DFT-HSE06 predicts that GaAlO3 [Pna21] has an average volume per atom of 10 Å3/atom. HSEsol gives Ag3CsEr2Te5 [Cmcm] an average volume per atom of 30 Å3/atom. In the lab, Ag3CsEr2Te5 (Cmcm) shows a volume of 30.75 Å³/atom (293 K, diffraction). DFT-r2SCAN predicts that BiNb5 [Cmmm] has an average volume per atom of 19 Å3/atom. DFT-r2SCAN gives Ce5O16Zr3 [C222] an average volume per atom of 13 Å3/atom. r²SCAN+rVV10 predicts that GeSc2Te [R3m] (spin-paired calculation) has an average volume per atom of 23 Å3/atom. DFT-PBEsol gives C2TaV [R-3m] an average volume per atom of 10 Å3/atom. r²SCAN+rVV10 gives Cu2GeS2Te [Imm2] an average volume per atom of 21 Å3/atom. DFT-r2SCAN predicts that NdCu3Fe4O12 [Im-3] has an average volume per atom of 10 Å3/atom. Experimentally, it has a volume of 9.92 Å³/atom (300 K, diffraction). DFT-r2SCAN gives SrZn5 [P6/mmm] an average volume per atom of 18 Å3/atom. As measured, SrZn5 (Pnma) has a volume of 19.59 Å³/atom (diffraction). r²SCAN+U predicts that CaMn2O4 [Pbcm] has an average volume per atom of 11 Å3/atom. Measurements on it find a volume of 10.91 Å³/atom (300 K, diffraction). DFT-r2SCAN predicts that Al2Ca2O9Sn2 [Pbcn] has an average volume per atom of 12 Å3/atom. When it is measured, the volume is 12.25 Å³/atom (293 K, diffraction). r²SCAN+U predicts that FeLiMgO3 [Imm2] has an average volume per atom of 9 Å3/atom. DFT-r2SCAN predicts that NdNiSb2 [P4/nmm] has an average volume per atom of 24 Å3/atom. DFT-PBEsol predicts that YAuSi [P63mc] has an average volume per atom of 20 Å3/atom. Experiment gives it a volume of 20.03 Å³/atom (diffraction). DFT-r2SCAN gives Cd7MgO8 [P3m1] an average volume per atom of 16 Å3/atom. DFT-r2SCAN predicts that Ni2SnTm6 [Immm] has an average volume per atom of 24 Å3/atom. DFT (LDA) gives BBaRu [P4/nmm] an average volume per atom of 25 Å3/atom. DFT-r2SCAN gives MgTi2Te4 [C2/m] an average volume per atom of 27 Å3/atom. DFT-HSE06 gives alpha-NbO2 an average volume per atom of 12 Å3/atom. Experimentally, it has a volume of 11.68 Å³/atom (diffraction). DFT-r2SCAN gives Y5Sb4S [R-3m] an average volume per atom of 28 Å3/atom. r²SCAN+U predicts that BaO6W2 [C2/m] has an average volume per atom of 16 Å3/atom. r²SCAN+rVV10 gives Cr3Hf2Mo [R-3m] an average volume per atom of 16 Å3/atom. r²SCAN+D4 gives Sb3Te6Y [R3m] an average volume per atom of 33 Å3/atom. optB88-vdW predicts that NbS4Se2Ta2 [Cm] has an average volume per atom of 21 Å3/atom. r²SCAN+rVV10 predicts that Pm6Se4Zn [Cmcm] has an average volume per atom of 27 Å3/atom. DFT-r2SCAN predicts that Ag2CdSe4Si [I-42m] has an average volume per atom of 26 Å3/atom. r²SCAN+rVV10 gives Cu7Te4 [P-3m1] an average volume per atom of 19 Å3/atom. When Cu7Te4 (P3m1) is measured, the volume is 19.49 Å³/atom (diffraction). r²SCANh gives Be2CuGaTe4 [I-4] an average volume per atom of 25 Å3/atom. r²SCAN+D4 predicts that rhombohedral GeSe has an average volume per atom of 23 Å3/atom. As measured, GeSe (Pnma) has a volume of 22.91 Å³/atom (diffraction). DFT-r2SCAN predicts that B5Dy9S21 [R3] has an average volume per atom of 20 Å3/atom. DFT-r2SCAN predicts that Ca2IrO6Pt [C2/m] has an average volume per atom of 11 Å3/atom. r²SCAN+rVV10 predicts that perovskite DyInO3 has an average volume per atom of 13 Å3/atom.